| Formula | Symmetry | Case | Functional | Remark | Result | experimental value |
|---|---|---|---|---|---|---|
| (001)-oriented tetragonal ZnSb2 surface | P43212, #96 | d_slab = 10.5 Å | r2SCAN+D3(BJ) | - | electron affinity (EA) 3.59 eV | - |
| SrFeN2 | P21/c | (001) surface, 12.3 Å film | r2SCAN | - | work function φ 2.48 eV | - |
| monoclinic Sn2Ge3 | C2, #5 | substitutional Bi on the Sn site (next to 2 Ge and 2 Sn), 1 out of 12 | LDA | doubtful: it includes the strain energy of another functional's geometry | substitution energy E_sub 0.82 eV | - |
| Rh3Sn | P63/mmc | (10-10) surface, 9.6 Å film | MACE-MPA-0 (machine-learned potential) | - | surface energy per unit area 1.45 J/m^2 | - |
| trigonal Mg3CdZn4O8 | P3m1, #156 | neutral O-site vacancy (site 6 of 8), supercell size: 48 atoms | r2SCAN | - | mean outward relaxation of the nearest neighbours around the defect -0.084 angstrom; maximum host-atom displacement Δr_max 0.420 angstrom | - |
| cubic PtSbTe | P213, #198 | - | r2SCAN | - | enthalpy of formation -0.43 eV atom⁻¹ | - |
| (11-20)-oriented rhombohedral KCrSeTe surface | R3m, #160 | d_slab = 5.9 Å | PBEsol+DMFT | - | maximum long-time d-shell magnetic moment in the paramagnetic phase 3.646 Bohr magnetons; largest instantaneous d-shell magnetic moment 3.835 Bohr magnetons | - |
| (001)-oriented tetragonal ZrNiSi surface | P4/nmm, #129 | d_slab = 12.7 Å | r2SCAN | - | average nearest-neighbor distance 2.488 angstrom; film thickness t from the outermost nuclear positions 10.23 angstrom; smallest interatomic separation 2.370 angstrom | - |
| orthorhombic Ta3WS6Se2 | Imm2, #44 | neutral Se-site vacancy, supercell size: 24 atoms | HSE06+D3(BJ) | - | near-Fermi-level density of states (DOS, window half-width ≈ 0.4 eV) 0.260 states/eV per atom | - |
| monoclinic Zr2NbSnS6Te2 | Cm, #8 | - | r2SCAN+D3(BJ) | - | enthalpy of formation -1.14 eV atom⁻¹ | - |
| (010)-oriented monoclinic Sr2Pt2Sn surface | C2/c, #15 | d_slab = 8.9 Å | r2SCAN | - | work function φ 3.15 eV | - |
| VRh3 | Pm-3m | Sb substituting for Rh, 1 in 24 | r2SCAN+SOC | - | near-Fermi-level density of states (DOS, window half-width ≈ 0.4 eV) 0.753 states/eV per atom | - |
| hexagonal SrCaPd4In2 | P-6m2, #187 | neutral In-site vacancy, relative to the pure elements, supercell of 32 atoms | PBEsol | - | formation energy E_f 2.46 eV | - |
| tetragonal Hf3NbCN2 | I4mm, #107 | substitutional O on the C site, 1 out of 5 | HSE06 | doubtful: it includes the strain energy of another functional's geometry | substitution energy E_sub -2.14 eV | - |
| Zn3S2Se | P-4m2 | P substituting for S (site 2 of 2), 1 in 16 | r2SCAN | - | calculated largest gap near EF 2.194 eV; calculated occupied-unoccupied gap 0.000 eV | - |
| tetragonal Ca5Se4Te | I4/m, #87 | neutral H in an interstitial position, supercell size: 30 atoms | HSE06 | - | calculated occupied-unoccupied gap 1.433 eV; net spin magnetic moment per cell 1 Bohr magnetons; highest spin moment of any atom 0.454 Bohr magnetons | - |
| hexagonal CsIrS2 | P63/mmc, #194 | neutral Cu in an interstitial position, relative to the pure elements, supercell of 32 atoms | r2SCAN+D3(BJ) | doubtful | formation energy E_f 3.42 eV | - |
| orthorhombic SrGeOSe2 | P212121, #19 | substitutional La on the Sr site, 1 out of 8 | DD-r2SCANH | - | calculated largest gap near EF 1.732 eV; calculated occupied-unoccupied gap 1.730 eV; net spin magnetic moment per cell 1 Bohr magnetons; highest spin moment of any atom 0.217 Bohr magnetons | undoped SrGeOSe2 (P212121): band gap = 3.16 eV (UV-vis diffuse reflectance) |
| orthorhombic Ti3B3N | Cmcm, #63 | - | r2SCAN | - | near-Fermi-level density of states (DOS, window half-width ≈ 0.4 eV) 0.309 states/eV per atom | - |
| (10-10)-oriented trigonal Y3Sb2S surface | P-3m1, #164 | d_slab = 14.4 Å | r2SCAN | doubtful | near-Fermi-level density of states (DOS, window half-width ≈ 0.2 eV) 0.411 states/eV per atom | - |
| tetragonal HfTiC2 | P4/nmm, #129 | neutral Hf-site vacancy, supercell size: 32 atoms | r2SCAN | - | mean outward relaxation of the nearest neighbours around the defect 0.068 angstrom; maximum host-atom displacement Δr_max 0.127 angstrom | - |
| BiGaO3 | Pcca | (001) surface, 19.8 Å film | PBEsol | - | surface energy per unit area 1.29 J/m^2 | - |
| monoclinic Ca2Fe3RuSi2P2 | C2, #5 | - | r2SCAN | - | average nearest-neighbor distance around Fe (CN = 4) 2.236 angstrom; average nearest-neighbor distance around Ru (CN = 4) 2.303 angstrom | - |
| rhombohedral W2MoSi5C8 | R3m, #160 | - | WC | - | near-Fermi-level density of states (DOS, window half-width ≈ 0.4 eV) 0.337 states/eV per atom | - |
| (11-20)-oriented rhombohedral Pb2Cd2SnSe5 surface | R-3m, #166 | d_slab = 6.3 Å | r2SCAN | - | surface energy per unit area 0.44 J/m^2 | - |
| trigonal Sc3ZrSn2N2 | P3m1, #156 | substitutional Mo on the Zr site, 1 out of 4 | PBEsol | - | near-Fermi-level density of states (DOS, window half-width ≈ 0.4 eV) 0.397 states/eV per atom | - |
| La3IrO7 | Cmcm | - | HISS | - | highest spin moment of any atom 1.124 Bohr magnetons | - |
| (100)-oriented tetragonal Mg2AgGaS4 surface | I-42m, #121 | d_slab = 14.2 Å | HSE06 | - | calculated bandgap energy 2.50 eV | - |
| h-YInO3 | - | substitutional Pt on the In site, 1 out of 6 | r2SCAN | - | substitution energy E_sub 4.49 eV | - |
| trigonal Cs2ThI6 | P-3m1, #164 | - | HISS+SOC | - | calculated bandgap energy 4.15 eV | - |
| (11-20)-oriented trigonal GaBNP surface | P3m1, #156 | d_slab = 9.5 Å | r2SCAN | - | electron affinity (EA) 3.76 eV | - |
| Au2In | I4/mcm | (101) surface, 11.4 Å film | HSE06 | doubtful: it includes the strain energy of another functional's geometry | surface energy per unit area 0.74 J/m^2 | - |